Computed values

Bi₈Te₉ in R3̄m / r2SCAN+rVV10 / average volume per atom: 35.0 Å³/atom [experiment: volume = 34.02 Å³/atom (diffraction)]
AlInZnO₄ in Cmcm, O vacancy defect (Vac_{O}), site 8g at 0.24 0.51 0.25, in the growth that favours it most / r2SCAN with HSE06 band edges (remark: further charges may be stable) / defect formation energy at the valence band maximum (q = +2): -2.05 eV / defect formation energy at the valence band maximum (q = +1): 0.30 eV / defect formation energy at the valence band maximum (q = 0): 2.54 eV
Hf₂ON₂ in P1, C substituting for O (C_{O}), site 1a at 0.24 0.78 0.74 / r2SCAN with HSE06 band edges (remark: further charges may be stable) / trap level E_t − E_v (0/-): 0.62 eV / trap depth E_c − E_t (0/-): 2.53 eV / trap level E_t − E_v (-/2-): 1.23 eV / trap depth E_c − E_t (-/2-): 1.93 eV
RhRuMnSb in F4̄3m, neutral Rh vacancy defect (Vac_{Rh}), Rh-rich / r²SCAN / formation energy without structural relaxation: 1.13 eV / total magnetic moment change ΔM: -2.9 μB
ceria (CeO₂) in Fm3̄m, O vacancy defect (Vac_{O}) / HSE06 (remark: a lower state of v_O(0) may be missing; shallow levels aren't counted) / most negative thermodynamically stable charge state: 0 e
(110)-oriented Ce₃Si₂S₈Br surface in C2/c, a half-occupied layer of Br termination above Ce / r²SCAN / change in distance of the outermost Br atoms from the slab midplane on relaxation: 0.44 angstrom
(111)-oriented ZnCu₂O₄ surface in Fd3̄m, Cu termination above Zn / r²SCAN / E_vac − E_F: 3.79 eV
Ga2O3, N migration by the vacancy mechanism, β-phase, on O's site, paired with a vacancy of O, charge +1 / RPA+ on r2SCAN's orbitals (remark: this method missed its lab check) / E_mig for diffusion along [0 1 0]: 2.34 eV
(103)-oriented Rh₂NpGe₂ surface in I4/mmm, Rh termination above Ge / r²SCAN / direction-averaged surface stress (tensile positive): -0.6 N/m
Chevrel phase Mo₆CaS₈, neutral Mo vacancy defect (Vac_{Mo}), Mo-rich / r²SCAN / energy of formation: 2.57 eV
bcc Nb, dilute limit of Fe doping / r²SCAN (remark: it replaces Nb) / enthalpy of solution from the pure element: 0.45 eV / dissolution enthalpy under solute-saturated conditions: 0.51 eV / volume change: -6.7 Å³ per solute atom / magnetic moment m of the solute: 2.3 μB
orthorhombic W₃Y₂O₁₂ / r²SCAN / energy above the convex hull: 17 meV/atom / cohesive energy of the solid: 6.74 eV atom⁻¹ / volumetric mass density: 4.27 g/cc / formation energy E_f calculated with spin–orbit coupling (SOC): -2.840 eV atom⁻¹ [experiment: density = 4.4 g/cm³, formation enthalpy = -4740 kJ/mol]
Mn₂Cl₃F in C2/m / HSE06 / theoretical single-layer band gap: 4.98 eV
AuRbBr₄ in P2₁/c, O substituting for Br (O_{Br}), site 4e at 0.46 0.7 0.33 / r2SCAN+rVV10 with HSE06 band edges / number of unpaired electrons in the +1 charge state: 0.00 / number of unpaired electrons in the 0 charge state: 1 / number of unpaired electrons in the -1 charge state: 0.00
Hf₅C₄N in Immm, dilute vanadium substituting for Hf / r²SCAN / dissolution enthalpy under solute-saturated conditions: 1.01 eV / volume change: -5.5 Å³ per solute atom / magnetic moment m of the solute: 0.9 μB
Na₂LuMoO₈P in Ibca, N substituting for O (N_{O}), site 16f at 0.04 0.13 0.77 / HSE06 (remark: further charges may be stable) / trap level E_t − E_v (3+/+): 1.68 eV / trap depth E_c − E_t (3+/+): 4.03 eV / trap level E_t − E_v (+/0): 2.45 eV / trap depth E_c − E_t (+/0): 3.26 eV / trap level E_t − E_v (0/-): 2.52 eV / trap depth E_c − E_t (0/-): 3.19 eV